Relaxed structures from a DFT study of interstitial Mo in GeSe (Pnma)

They can include metastable forms and reference structures, such as a clean host or a free molecule. Learned potentials proposed many of the starting structures, and made any amorphous part.

A periodic cell (Ge24MoSe24, charge +2), relaxed in HSE06:
49
Lattice="0 -3.7969 -9.0978 0 -11.3908 0 -10.9665 0 -4.5489" pbc="T T T"
Ge -9.972 -10.491 -12.978
Ge -9.926 -14.277 -12.911
Se -9.353 -8.517 -11.455
Se -9.365 -4.808 -11.355
Se -9.487 -12.305 -11.27
Ge -6.848 -4.541 -11.128
Ge -7.073 -12.228 -10.766
Ge -6.782 -8.462 -10.798
Ge -1.485 -12.404 -9.618
Ge -1.431 -8.61 -9.646
Ge -1.414 -4.811 -9.563
Se -7.071 -6.567 -9.229
Se -7.107 -2.774 -9.247
Se -7.113 -10.396 -9.142
Se -3.868 -12.432 -8.974
Se -3.825 -8.62 -8.965
Se -3.829 -4.873 -8.934
Ge -9.583 -2.835 -8.555
Ge -9.442 -6.71 -8.517
Ge -9.539 -10.406 -8.446
Ge -4.056 -10.545 -7.288
Ge -4.109 -2.963 -7.302
Ge -3.983 -6.79 -7.215
Se -1.437 -6.597 -6.854
Se -9.231 -4.754 -6.912
Se -9.268 -12.324 -6.842
Se -1.512 -10.485 -6.798
Se -9.075 -8.561 -6.768
Se -1.591 -2.858 -6.73
Ge -6.666 -7.972 -6.265
Ge -6.768 -4.681 -6.265
Ge -6.821 -12.203 -6.132
Ge -0.522 -8.456 -5.37
Ge -1.238 -12.329 -5.053
Ge -1.203 -4.768 -5.077
Se -3.51 -8.654 -4.731
Se -3.766 -12.437 -4.567
Se -3.74 -4.79 -4.592
Se -7.184 -2.803 -4.574
Se -7.296 -6.455 -4.413
Se -7.311 -10.544 -4.248
Ge -9.684 -2.785 -4.078
Mo -5.873 -8.528 -3.872
Ge -4.125 -10.514 -3.053
Ge -4.137 -6.736 -3.142
Ge -4.142 -2.922 -2.849
Se -1.818 -10.523 -2.181
Se -1.874 -6.724 -2.211
Se -1.694 -2.897 -2.174

A periodic cell (Ge24MoSe24, charge +2, net moment 2 μB), relaxed in HSE06:
49
Lattice="0 -3.7969 -9.0978 0 -11.3908 0 -10.9665 0 -4.5489" pbc="T T T"
Ge -9.9 -10.505 -13.073
Ge -9.843 -14.265 -13.019
Se -9.359 -8.539 -11.507
Se -9.434 -4.804 -11.396
Se -9.564 -12.327 -11.329
Ge -6.934 -4.633 -11.037
Ge -6.823 -8.468 -10.796
Ge -7.197 -12.256 -10.711
Ge -1.451 -12.4 -9.559
Ge -1.41 -8.556 -9.596
Ge -1.428 -4.786 -9.569
Se -7.116 -6.585 -9.193
Se -7.189 -2.789 -9.201
Se -7.19 -10.401 -9.137
Se -3.863 -4.79 -9.053
Se -3.87 -12.403 -8.977
Se -3.84 -8.609 -9.026
Ge -9.484 -6.722 -8.454
Ge -9.627 -2.85 -8.452
Ge -9.6 -10.38 -8.378
Ge -4.056 -10.494 -7.312
Ge -4.071 -6.722 -7.347
Ge -4.157 -2.935 -7.34
Se -1.524 -10.531 -6.875
Se -1.526 -6.588 -6.923
Se -9.249 -12.312 -6.788
Se -9.197 -4.766 -6.837
Se -9.071 -8.568 -6.714
Se -1.674 -2.885 -6.719
Ge -6.552 -8.107 -6.247
Ge -6.712 -4.676 -6.207
Ge -6.78 -12.221 -6.1
Ge -0.617 -8.511 -5.476
Ge -1.251 -12.357 -5.084
Ge -1.231 -4.793 -5.101
Se -3.433 -8.552 -4.865
Se -3.781 -12.398 -4.539
Se -3.752 -4.797 -4.504
Se -7.158 -2.807 -4.529
Se -7.255 -6.535 -4.435
Se -7.299 -10.534 -4.25
Ge -9.677 -2.803 -4.107
Mo -5.774 -8.574 -3.739
Ge -3.976 -10.381 -3.158
Ge -3.96 -6.79 -3.079
Ge -4.133 -2.901 -2.782
Se -1.753 -10.46 -2.213
Se -1.726 -6.718 -2.154
Se -1.679 -2.88 -2.168

A periodic cell (Ge24MoSe24), relaxed in HSE06:
49
Lattice="0 -3.7969 -9.0978 0 -11.3908 0 -10.9665 0 -4.5489" pbc="T T T"
Ge -9.798 -14.28 -13.053
Se -9.363 -8.583 -11.542
Se -9.592 -12.314 -11.401
Se -9.452 -4.851 -11.408
Ge -6.955 -4.627 -11.056
Ge -7.222 -12.276 -10.764
Ge -6.848 -8.524 -10.786
Ge -1.511 -12.36 -9.562
Ge -1.449 -8.503 -9.61
Ge -1.492 -4.693 -9.616
Se -7.14 -6.629 -9.189
Se -7.271 -2.82 -9.215
Se -7.239 -10.442 -9.133
Se -3.901 -4.735 -9.092
Se -3.941 -12.363 -8.975
Se -3.871 -8.568 -9
Ge -9.682 -2.885 -8.453
Ge -9.474 -6.808 -8.414
Ge -9.627 -10.382 -8.348
Ge -4.216 -2.919 -7.367
Ge -4.087 -10.447 -7.279
Ge -4.098 -6.736 -7.27
Se -1.523 -6.558 -6.97
Se -1.559 -10.562 -6.944
Se -9.306 -12.338 -6.777
Se -9.22 -4.795 -6.841
Se -8.96 -8.632 -6.684
Se -1.73 -2.864 -6.738
Ge -6.726 -4.749 -6.223
Ge -6.828 -12.173 -6.072
Ge -6.31 -8.268 -6.108
Ge -0.715 -8.54 -5.5
Ge -1.347 -12.336 -5.104
Se -3.456 -8.446 -5.06
Ge -1.292 -4.77 -5.134
Se -7.139 -2.831 -4.569
Se -3.843 -12.364 -4.533
Se -3.792 -4.781 -4.511
Se -7.224 -6.557 -4.449
Se -7.281 -10.544 -4.175
Ge -9.78 -6.724 -4.098
Ge -9.643 -2.839 -4.126
Mo -5.754 -8.562 -3.633
Ge -4.057 -10.265 -3.157
Ge -3.998 -6.861 -3.148
Ge -4.167 -2.88 -2.812
Se -1.799 -10.385 -2.307
Se -1.762 -6.676 -2.155
Se -1.709 -2.825 -2.196

A periodic cell (Ge24MoSe24, charge -2, net moment 2 μB), relaxed in HSE06:
49
Lattice="0 -3.7969 -9.0978 0 -11.3908 0 -10.9665 0 -4.5489" pbc="T T T"
Ge -10.41 -14.297 -12.813
Se -9.178 -8.474 -11.558
Se -9.196 -12.331 -11.476
Se -9.347 -4.795 -11.434
Ge -6.748 -12.344 -10.87
Ge -6.76 -8.462 -10.869
Ge -6.83 -4.665 -10.866
Ge -1.488 -12.416 -9.571
Ge -1.334 -8.557 -9.475
Se -7.275 -10.325 -9.172
Se -7.106 -6.582 -9.178
Se -7.13 -2.801 -9.175
Se -3.804 -4.852 -9.105
Se -3.778 -8.665 -8.8
Se -3.856 -12.31 -8.727
Ge -9.604 -6.624 -8.612
Ge -9.614 -2.794 -8.552
Ge -9.666 -10.362 -8.528
Ge -4.033 -6.665 -7.28
Ge -3.997 -2.98 -7.288
Se -9.232 -12.291 -6.882
Se -1.279 -10.496 -6.859
Ge -4.422 -10.45 -6.94
Se -9.34 -8.482 -6.898
Se -9.223 -4.714 -6.894
Se -1.565 -6.747 -6.683
Se -1.483 -2.898 -6.659
Ge -6.743 -8.505 -6.451
Ge -6.693 -12.278 -6.324
Ge -6.747 -4.681 -6.244
Ge -1.197 -4.885 -5.051
Ge -0.741 -12.006 -5.003
Ge -0.865 -8.872 -5.035
Mo -2.898 -10.523 -4.791
Se -7.246 -10.367 -4.789
Se -3.859 -1.433 -4.828
Se -4.101 -8.294 -4.598
Se -7.07 -6.609 -4.619
Se -7.073 -2.773 -4.562
Se -3.677 -4.815 -4.387
Ge -9.502 -6.64 -4.078
Ge -9.551 -2.804 -4.149
Ge -5.166 -10.256 -3.391
Ge -4.03 -2.872 -2.804
Ge -4.114 -6.617 -2.699
Se -1.994 -10.409 -2.217
Se -1.553 -2.891 -2.183
Se -1.658 -6.686 -2.076
Ge -1.421 -0.887 -0.642

A periodic cell (Ge24MoSe24, charge -4, net moment 2 μB), relaxed in HSE06:
49
Lattice="0 -3.7969 -9.0978 0 -11.3908 0 -10.9665 0 -4.5489" pbc="T T T"
Ge -9.85 -14.222 -12.956
Ge -9.654 -10.409 -12.939
Se -9.48 -8.421 -11.405
Se -9.489 -4.744 -11.349
Se -9.529 -12.307 -11.226
Ge -6.923 -4.643 -11.108
Ge -5.943 -8.707 -10.849
Ge -7.133 -12.352 -10.745
Ge -1.442 -8.581 -9.655
Ge -1.545 -12.399 -9.649
Se -3.964 -12.598 -9.167
Se -6.986 -10.472 -9.214
Se -3.765 -4.823 -9.173
Se -7.212 -2.857 -9.198
Se -7.17 -6.434 -9.131
Se -3.899 -8.46 -8.98
Ge -9.447 -10.336 -8.511
Ge -9.523 -6.651 -8.465
Ge -9.673 -2.941 -8.439
Ge -4.177 -3.078 -7.434
Ge -4.808 -10.05 -7.112
Ge -3.955 -6.726 -7.143
Se -1.541 -10.6 -6.994
Se -9.311 -12.257 -6.892
Se -1.475 -6.606 -6.911
Se -8.957 -8.534 -6.789
Ge -6.503 -5.603 -6.811
Se -9.273 -4.765 -6.781
Se -1.686 -2.906 -6.768
Ge -6.45 -8.174 -6.337
Ge -6.841 -12.279 -6.002
Ge -0.709 -8.687 -5.55
Se -3.742 -8.661 -5.292
Ge -1.489 -12.276 -5.136
Ge -1.287 -4.784 -5.098
Se -3.764 -4.863 -4.575
Se -3.925 -12.358 -4.541
Se -7.181 -2.783 -4.471
Se -7.326 -10.501 -4.22
Ge -9.64 -2.792 -4.084
Se -7.118 -6.325 -3.953
Mo -5.759 -8.485 -3.818
Ge -4.071 -2.863 -2.984
Ge -4.359 -6.643 -2.784
Se -1.846 -10.35 -2.446
Ge -4.377 -10.159 -2.278
Se -1.622 -2.901 -2.271
Se -1.935 -6.681 -2.187
Ge -1.393 -0.824 -0.738

A periodic cell (Ge24MoSe24, charge -3, net moment 3 μB), relaxed in HSE06:
49
Lattice="0 -3.7969 -9.0978 0 -11.3908 0 -10.9665 0 -4.5489" pbc="T T T"
Ge -9.857 -14.188 -12.939
Ge -9.699 -10.407 -12.91
Se -9.494 -8.427 -11.378
Se -9.497 -4.738 -11.352
Se -9.551 -12.3 -11.194
Ge -6.955 -4.661 -11.146
Ge -7.145 -12.312 -10.752
Ge -5.854 -8.635 -10.762
Ge -1.397 -8.596 -9.675
Ge -1.517 -12.406 -9.637
Se -3.947 -12.593 -9.182
Se -6.995 -10.458 -9.2
Se -7.145 -6.441 -9.17
Se -3.753 -4.824 -9.177
Se -7.173 -2.846 -9.229
Se -3.877 -8.499 -8.983
Ge -9.451 -10.351 -8.501
Ge -9.515 -6.676 -8.518
Ge -9.616 -2.926 -8.464
Ge -4.187 -3.05 -7.444
Ge -3.974 -6.688 -7.23
Ge -4.849 -10.056 -7.094
Se -1.578 -10.605 -6.952
Se -9.293 -12.264 -6.876
Se -1.501 -6.626 -6.923
Se -8.973 -8.528 -6.809
Ge -6.565 -5.578 -6.81
Se -9.239 -4.797 -6.824
Se -1.706 -2.906 -6.758
Ge -6.477 -8.153 -6.384
Ge -6.835 -12.268 -5.988
Ge -0.722 -8.693 -5.536
Se -3.772 -8.68 -5.267
Ge -1.498 -12.287 -5.109
Ge -1.297 -4.811 -5.112
Se -3.773 -4.883 -4.579
Se -3.948 -12.383 -4.492
Se -7.183 -2.771 -4.443
Se -7.327 -10.463 -4.228
Ge -9.646 -2.804 -4.069
Se -7.177 -6.307 -3.988
Mo -5.804 -8.43 -3.854
Ge -4.046 -2.909 -2.968
Ge -4.315 -6.608 -2.754
Se -1.824 -10.373 -2.422
Ge -4.338 -10.181 -2.294
Se -1.594 -2.926 -2.266
Se -1.903 -6.704 -2.202
Ge -1.361 -0.855 -0.711

A periodic cell (Ge24MoSe24, charge +1, net moment 3 μB), relaxed in HSE06:
49
Lattice="0 -3.7969 -9.0978 0 -11.3908 0 -10.9665 0 -4.5489" pbc="T T T"
Ge -9.818 -14.268 -13.074
Ge -9.836 -10.513 -13.144
Se -9.387 -8.547 -11.538
Se -9.45 -4.802 -11.453
Se -9.54 -12.324 -11.387
Ge -6.93 -4.616 -11.067
Ge -7.168 -12.268 -10.767
Ge -6.853 -8.471 -10.838
Ge -1.492 -12.421 -9.604
Ge -1.439 -8.517 -9.598
Ge -1.477 -4.685 -9.627
Se -7.209 -10.412 -9.182
Se -7.145 -6.587 -9.236
Se -7.212 -2.801 -9.243
Se -3.906 -12.376 -8.981
Se -3.844 -8.578 -8.957
Se -3.883 -4.803 -8.999
Ge -9.504 -6.74 -8.487
Ge -9.66 -2.84 -8.48
Ge -9.618 -10.406 -8.409
Ge -4.07 -10.488 -7.286
Ge -4.175 -2.928 -7.344
Ge -4.012 -6.759 -7.182
Se -1.555 -10.536 -6.874
Se -1.468 -6.575 -6.919
Se -9.204 -4.767 -6.883
Se -9.249 -12.32 -6.804
Se -9.047 -8.586 -6.761
Se -1.696 -2.845 -6.723
Ge -6.516 -8.099 -6.285
Ge -6.725 -4.675 -6.233
Ge -6.754 -12.248 -6.122
Ge -0.672 -8.522 -5.455
Ge -1.375 -12.32 -5.052
Ge -1.212 -4.753 -5.129
Se -3.481 -8.506 -4.904
Se -3.881 -12.396 -4.518
Se -7.244 -6.525 -4.462
Se -3.73 -4.783 -4.546
Se -7.181 -2.818 -4.547
Se -7.268 -10.556 -4.289
Ge -9.712 -2.809 -4.147
Mo -5.733 -8.573 -3.804
Ge -3.947 -6.796 -3.149
Ge -4.15 -2.909 -2.84
Ge -4.364 -10.655 -2.727
Se -1.91 -10.418 -2.264
Se -1.742 -6.682 -2.156
Se -1.703 -2.844 -2.178

A periodic cell (Ge24MoSe24, charge +2), relaxed in HSE06:
49
Lattice="0 -3.7969 -9.0978 0 -11.3908 0 -10.9665 0 -4.5489" pbc="T T T"
Ge -9.652 -10.335 -13.01
Ge -9.881 -14.128 -12.802
Ge -10.007 -6.586 -12.756
Se -9.424 -4.658 -11.189
Se -9.457 -12.065 -11.136
Se -9.558 -8.642 -11.074
Ge -6.869 -4.601 -10.82
Ge -6.887 -12.171 -10.72
Ge -6.933 -8.42 -10.73
Se -3.746 -12.599 -9.377
Se -3.751 -8.626 -9.257
Se -3.519 -4.863 -9.215
Se -7.084 -6.5 -9.084
Se -7.136 -2.71 -9.096
Se -6.968 -10.296 -8.981
Ge -9.535 -6.539 -8.531
Ge -9.588 -2.753 -8.525
Ge -9.255 -10.303 -8.189
Ge -4.109 -10.627 -7.684
Ge -4.169 -6.702 -7.622
Ge -4.14 -3.015 -7.618
Se -1.621 -10.807 -7.387
Se -9.296 -4.638 -6.85
Se -9.26 -12.276 -6.709
Se -9.196 -8.362 -6.712
Se -1.713 -6.691 -6.685
Se -1.665 -3.03 -6.747
Ge -6.876 -4.539 -6.05
Ge -6.781 -8.416 -5.993
Ge -6.894 -12.264 -5.807
Ge -1.652 -12.395 -5.446
Mo -0.167 -10.397 -5.195
Ge -1.652 -8.501 -5.095
Ge -1.396 -4.806 -4.914
Se -3.921 -12.475 -4.628
Se -3.875 -4.849 -4.458
Se -3.972 -8.654 -4.435
Se -7.164 -6.469 -4.403
Se -7.376 -10.261 -4.278
Se -7.454 -2.805 -4.265
Ge -3.952 -10.642 -2.836
Se -1.383 -10.574 -2.803
Ge -4.11 -2.932 -2.811
Ge -4.156 -6.697 -2.732
Se -1.596 -6.751 -2.38
Se -1.581 -2.944 -2.403
Ge -0.944 -1 -0.911
Ge -1.206 -8.683 -0.791
Ge -1.25 -4.81 -0.676

A periodic cell (Ge24MoSe24, charge -1, net moment 1 μB), relaxed in HSE06 with forces of up to 0.12 eV/Å left:
49
Lattice="0 -3.7969 -9.0978 0 -11.3908 0 -10.9665 0 -4.5489" pbc="T T T"
Ge -9.746 -14.278 -13.089
Se -9.394 -8.584 -11.548
Se -9.542 -12.326 -11.43
Se -9.456 -4.841 -11.438
Ge -6.946 -4.651 -11.03
Ge -7.167 -12.262 -10.762
Ge -6.876 -8.543 -10.788
Ge -1.511 -4.605 -9.69
Ge -1.45 -12.359 -9.597
Ge -1.438 -8.46 -9.606
Se -3.959 -4.644 -9.274
Se -7.181 -6.661 -9.182
Se -7.288 -2.816 -9.218
Se -7.29 -10.439 -9.126
Se -3.899 -12.332 -8.977
Se -3.849 -8.53 -8.981
Ge -9.527 -6.812 -8.423
Ge -9.709 -2.882 -8.433
Ge -9.704 -10.399 -8.342
Ge -4.23 -2.945 -7.438
Ge -4.044 -10.412 -7.277
Ge -4.073 -6.72 -7.185
Se -1.488 -6.581 -6.958
Se -1.548 -10.568 -6.914
Se -9.299 -12.345 -6.76
Se -9.235 -4.801 -6.834
Se -1.747 -2.874 -6.778
Se -8.994 -8.63 -6.724
Ge -6.727 -4.764 -6.24
Ge -6.786 -12.199 -6.079
Ge -6.191 -8.291 -6.115
Ge -0.709 -8.559 -5.477
Ge -1.277 -4.764 -5.168
Ge -1.43 -12.364 -5.085
Se -3.54 -8.393 -5.102
Se -7.152 -2.844 -4.58
Se -3.88 -12.34 -4.488
Se -7.186 -6.58 -4.468
Se -3.768 -4.8 -4.515
Se -7.217 -10.562 -4.185
Ge -9.739 -6.748 -4.123
Ge -9.669 -2.835 -4.146
Mo -5.689 -8.578 -3.641
Ge -3.955 -6.874 -3.135
Ge -4.143 -2.866 -2.858
Ge -4.278 -10.448 -2.627
Se -1.804 -10.307 -2.341
Se -1.726 -6.643 -2.162
Se -1.689 -2.811 -2.217

A periodic cell (Ge24MoSe24, charge -2), relaxed in HSE06:
49
Lattice="0 -3.7969 -9.0978 0 -11.3908 0 -10.9665 0 -4.5489" pbc="T T T"
Se -9.378 -12.28 -11.571
Se -9.526 -8.436 -11.65
Se -9.343 -4.537 -11.549
Ge -6.982 -12.085 -10.873
Ge -7.121 -8.343 -10.811
Ge -6.948 -4.716 -10.83
Ge -1.386 -12.475 -9.542
Ge -1.522 -4.931 -9.395
Se -3.94 -12.444 -9.246
Se -7.649 -10.292 -9.189
Se -3.985 -8.739 -9.197
Se -7.644 -6.517 -9.227
Se -4.062 -5.027 -9.173
Se -7.147 -2.653 -9.211
Ge -1.446 -8.67 -8.776
Ge -10.569 -6.386 -8.438
Ge -9.985 -10.438 -8.247
Ge -9.302 -2.586 -8.133
Ge -4.117 -10.619 -7.489
Ge -4.156 -3.002 -7.537
Ge -4.268 -6.909 -7.44
Se -1.71 -2.961 -7.3
Se -1.649 -10.744 -7.121
Se -1.766 -6.916 -6.936
Se -9.483 -8.458 -6.84
Se -8.902 -12.121 -6.638
Se -9.083 -4.452 -6.624
Ge -6.96 -8.383 -6.447
Ge -6.661 -4.519 -6.083
Ge -6.294 -12.151 -5.978
Ge -1.084 -4.26 -5.247
Ge -0.553 -8.426 -5.127
Se -3.484 -4.783 -4.662
Se -7.177 -6.561 -4.632
Se -3.627 -12.241 -4.483
Mo -1.317 -10.719 -4.542
Se -6.918 -10.161 -4.538
Se -3.342 -8.905 -4.54
Ge -0.664 -1.864 -4.426
Se -6.951 -2.7 -4.281
Ge -9.522 -2.613 -4.291
Ge -9.461 -10.317 -4.207
Ge -9.681 -6.614 -4.175
Ge -3.792 -6.821 -3.072
Ge -3.911 -2.898 -2.923
Ge -4.348 -10.489 -2.769
Se -1.523 -2.917 -2.216
Se -1.891 -10.632 -2.058
Se -1.544 -6.708 -2.138

A periodic cell (Ge24MoSe24, charge -4), relaxed in HSE06:
49
Lattice="0 -3.7969 -9.0978 0 -11.3908 0 -10.9665 0 -4.5489" pbc="T T T"
Se -9.883 -4.588 -12.338
Se -9.781 -12.257 -12.073
Se -10.149 -8.495 -11.946
Ge -7.689 -4.702 -11.247
Ge -7.475 -12.18 -11.125
Ge -7.848 -8.541 -11.006
Ge -10.813 -12.052 -9.78
Se -8.23 -6.519 -9.515
Se -7.605 -2.767 -9.542
Se -8.087 -10.438 -9.361
Se -4.415 -8.585 -9.361
Se -4.343 -12.383 -9.265
Se -4.431 -4.867 -9.33
Ge -1.791 -4.909 -9.095
Ge -1.693 -8.682 -8.945
Ge -1.751 -12.409 -8.797
Ge -10.566 -6.168 -8.652
Ge -9.783 -2.585 -8.433
Ge -10.36 -10.126 -7.838
Ge -4.756 -10.451 -7.592
Ge -4.827 -6.71 -7.625
Ge -4.676 -3.001 -7.56
Se -2.369 -10.531 -6.953
Se -2.419 -6.842 -6.888
Se -8.488 -12.463 -6.772
Se -8.195 -8.341 -6.813
Se -8.156 -4.674 -6.785
Se -2.278 -2.938 -6.781
Ge -5.95 -8.514 -5.769
Ge -5.94 -4.714 -5.794
Ge -5.693 -12.33 -5.583
Ge -1.401 -4.962 -5.643
Ge -9.29 -10.422 -5.276
Ge -0.457 -8.349 -5.278
Ge -8.899 -6.578 -5.148
Ge -9.108 -2.796 -4.998
Mo -1.538 -10.457 -4.499
Se -3.47 -12.327 -4.206
Se -6.735 -10.429 -4.24
Se -3.493 -8.701 -4.074
Se -6.474 -6.575 -4.129
Se -3.295 -4.962 -4.062
Se -6.568 -2.84 -4.11
Ge -4.16 -10.535 -2.494
Ge -3.631 -2.962 -2.497
Ge -3.509 -6.868 -2.329
Se -1.691 -10.542 -1.81
Se -1.277 -2.937 -1.7
Se -1.131 -6.869 -1.573

A periodic cell (Ge24MoSe24, charge +4, net moment 2 μB), relaxed in DD-RSH-CAM:
49
Lattice="0 -3.7969 -9.0978 0 -11.3908 0 -10.9665 0 -4.5489" pbc="T T T"
Ge -9.785 -14.334 -13.05
Se -9.33 -12.306 -11.465
Se -9.251 -8.531 -11.419
Se -9.276 -4.754 -11.376
Ge -6.742 -12.244 -10.661
Ge -6.827 -4.692 -10.696
Ge -6.457 -8.448 -10.584
Ge -1.423 -8.577 -9.645
Ge -1.453 -12.253 -9.542
Ge -1.305 -4.905 -9.534
Se -3.961 -12.538 -9.224
Se -3.962 -8.565 -9.135
Se -7.254 -2.766 -9.061
Se -7.118 -10.356 -9.016
Se -7.158 -6.566 -9
Se -3.833 -4.811 -8.996
Ge -9.649 -6.634 -8.53
Ge -9.679 -2.779 -8.465
Ge -10.109 -10.394 -8.07
Ge -4.798 -10.589 -7.731
Ge -4.147 -6.748 -7.319
Ge -4.147 -2.885 -7.347
Se -1.49 -10.493 -6.982
Se -1.529 -6.602 -6.863
Se -9.366 -4.694 -6.912
Se -1.54 -2.94 -6.799
Se -9.365 -12.38 -6.715
Se -9.396 -8.384 -6.725
Ge -6.834 -12.356 -6.266
Ge -6.877 -8.391 -6.321
Ge -6.801 -4.681 -6.256
Ge -0.456 -8.4 -5.597
Ge -0.449 -12.586 -5.46
Ge -1.244 -4.782 -5.062
Se -7.286 -10.368 -4.691
Mo -2.027 -10.458 -4.583
Se -7.233 -6.567 -4.581
Se -7.133 -2.808 -4.553
Se -3.865 -8.729 -4.494
Se -3.716 -4.783 -4.519
Se -3.905 -12.178 -4.438
Ge -9.759 -6.589 -4.051
Ge -9.636 -2.8 -4.028
Ge -5.178 -10.428 -3.146
Ge -4.08 -6.694 -2.853
Ge -4.093 -2.845 -2.841
Se -1.659 -6.687 -2.226
Se -1.622 -2.866 -2.225
Se -1.396 -10.501 -2.13

A periodic cell (Ge24MoSe24, charge +3, net moment 3 μB), relaxed in DD-RSH-CAM:
49
Lattice="0 -3.7969 -9.0978 0 -11.3908 0 -10.9665 0 -4.5489" pbc="T T T"
Ge -9.911 -10.392 -13.159
Se -9.395 -12.334 -11.506
Se -9.365 -8.49 -11.505
Se -9.327 -4.72 -11.452
Ge -6.869 -4.693 -10.826
Ge -6.846 -12.2 -10.725
Ge -6.825 -8.473 -10.712
Ge -1.48 -8.548 -9.591
Ge -1.449 -12.313 -9.52
Ge -1.431 -4.889 -9.516
Se -7.347 -10.345 -9.057
Se -3.964 -8.568 -9.115
Se -7.284 -6.575 -9.113
Se -7.255 -2.764 -9.145
Se -3.929 -12.394 -9.024
Se -3.918 -4.824 -8.896
Ge -9.732 -6.621 -8.553
Ge -9.611 -2.763 -8.455
Ge -9.775 -10.416 -8.353
Ge -4.169 -10.442 -7.384
Ge -4.217 -6.782 -7.276
Ge -4.163 -2.852 -7.266
Se -1.6 -10.441 -7.048
Se -1.608 -6.591 -6.88
Se -9.393 -4.682 -6.919
Se -9.334 -12.319 -6.773
Se -9.463 -8.465 -6.818
Se -1.547 -2.991 -6.806
Ge -6.946 -8.416 -6.263
Ge -6.777 -12.245 -6.216
Ge -6.827 -4.681 -6.22
Ge -0.534 -8.332 -5.546
Ge -0.386 -12.766 -5.406
Ge -1.309 -4.823 -5.062
Se -7.232 -10.334 -4.578
Se -7.373 -6.555 -4.576
Se -7.15 -2.785 -4.552
Se -3.671 -12.215 -4.526
Mo -1.61 -10.612 -4.511
Se -3.561 -8.765 -4.509
Se -3.771 -4.828 -4.541
Ge -9.723 -10.511 -4.093
Ge -9.657 -2.739 -4.121
Ge -4.462 -10.479 -2.893
Ge -4.047 -6.792 -2.886
Ge -4.097 -2.836 -2.928
Se -1.667 -6.678 -2.155
Se -1.679 -2.865 -2.217
Se -1.918 -10.523 -1.989

A periodic cell (Ge24MoSe24, charge +2, net moment 2 μB), relaxed in DD-RSH-CAM:
49
Lattice="0 -3.7969 -9.0978 0 -11.3908 0 -10.9665 0 -4.5489" pbc="T T T"
Ge -9.864 -10.514 -13.092
Ge -9.831 -14.274 -13.05
Se -9.359 -8.537 -11.516
Se -9.425 -4.806 -11.426
Se -9.571 -12.34 -11.339
Ge -6.924 -4.635 -11.045
Ge -6.818 -8.471 -10.81
Ge -7.202 -12.268 -10.722
Ge -1.407 -8.546 -9.572
Ge -1.41 -4.78 -9.555
Ge -1.446 -12.391 -9.532
Se -7.136 -6.572 -9.211
Se -7.201 -2.806 -9.201
Se -7.202 -10.405 -9.143
Se -3.877 -12.399 -8.969
Se -3.846 -8.596 -9.003
Se -3.853 -4.799 -9.03
Ge -9.518 -6.723 -8.473
Ge -9.65 -2.85 -8.452
Ge -9.617 -10.396 -8.385
Ge -4.083 -10.496 -7.297
Ge -4.061 -6.715 -7.31
Ge -4.179 -2.934 -7.333
Se -1.541 -10.527 -6.88
Se -1.511 -6.585 -6.909
Se -9.247 -12.316 -6.778
Se -9.221 -4.775 -6.842
Se -9.078 -8.56 -6.738
Se -1.685 -2.877 -6.723
Ge -6.558 -8.058 -6.268
Ge -6.723 -4.707 -6.258
Ge -6.753 -12.243 -6.121
Ge -0.617 -8.511 -5.46
Ge -1.248 -12.347 -5.091
Ge -1.214 -4.778 -5.1
Se -3.433 -8.554 -4.829
Se -7.144 -2.835 -4.551
Se -3.775 -12.396 -4.532
Se -3.733 -4.796 -4.499
Se -7.236 -6.53 -4.39
Se -7.284 -10.53 -4.292
Ge -9.669 -2.808 -4.136
Mo -5.788 -8.572 -3.747
Ge -3.987 -10.394 -3.118
Ge -3.965 -6.776 -3.052
Ge -4.135 -2.898 -2.78
Se -1.743 -10.461 -2.197
Se -1.666 -2.874 -2.161
Se -1.714 -6.703 -2.139

A periodic cell (Ge24MoSe24, charge +1, net moment 1 μB), relaxed in DD-RSH-CAM:
49
Lattice="0 -3.7969 -9.0978 0 -11.3908 0 -10.9665 0 -4.5489" pbc="T T T"
Ge -9.839 -14.276 -13.073
Ge -9.86 -10.515 -13.141
Se -9.367 -8.558 -11.529
Se -9.572 -12.332 -11.377
Se -9.437 -4.813 -11.43
Ge -6.929 -4.613 -11.097
Ge -7.194 -12.27 -10.76
Ge -6.835 -8.483 -10.792
Ge -1.5 -12.372 -9.558
Ge -1.459 -8.544 -9.6
Ge -1.477 -4.756 -9.555
Se -7.166 -6.585 -9.219
Se -7.228 -2.813 -9.228
Se -7.227 -10.423 -9.145
Se -3.932 -12.398 -8.98
Se -3.88 -8.59 -8.969
Se -3.899 -4.807 -8.994
Ge -9.517 -6.765 -8.454
Ge -9.668 -2.874 -8.483
Ge -9.635 -10.395 -8.384
Ge -4.098 -10.512 -7.285
Ge -4.198 -2.927 -7.319
Ge -4.038 -6.751 -7.231
Se -1.544 -10.531 -6.917
Se -1.477 -6.571 -6.93
Se -9.24 -4.787 -6.856
Se -9.307 -12.335 -6.798
Se -9.034 -8.597 -6.718
Se -1.685 -2.868 -6.744
Ge -6.483 -8.057 -6.199
Ge -6.741 -4.733 -6.246
Ge -6.818 -12.221 -6.125
Ge -0.626 -8.513 -5.465
Ge -1.262 -12.331 -5.115
Ge -1.223 -4.762 -5.116
Se -3.433 -8.543 -4.93
Se -3.793 -12.38 -4.55
Se -7.161 -2.828 -4.567
Se -3.757 -4.774 -4.548
Se -7.261 -6.513 -4.395
Se -7.295 -10.566 -4.239
Ge -9.678 -2.818 -4.136
Mo -5.81 -8.554 -3.751
Ge -4.024 -10.338 -3.163
Ge -4.037 -6.802 -3.169
Ge -4.183 -2.885 -2.816
Se -1.793 -10.446 -2.225
Se -1.801 -6.692 -2.162
Se -1.725 -2.848 -2.169
